{"compound": "K3CePu3Se8", "space_group": "R-3m, No. 166", "method": "HSE06 hybrid DFT", "calculated energy band gap [eV]": 0.41}
{"compound": "FeNi2Zn", "space_group": "Cmmm", "method": "r2SCAN meta-GGA", "calculated energy band gap [eV]": 0.00}
{"compound": "RbClF4", "space_group": "C2/c, No. 15", "method": "HSE06 hybrid DFT", "calculated energy band gap [eV]": 5.64}
{"compound": "X2-Lu2SiO5", "method": "HSE06 hybrid DFT", "calculated energy band gap [eV]": 6.25, "expt.": "optical gap 6.6 eV (8 K)"}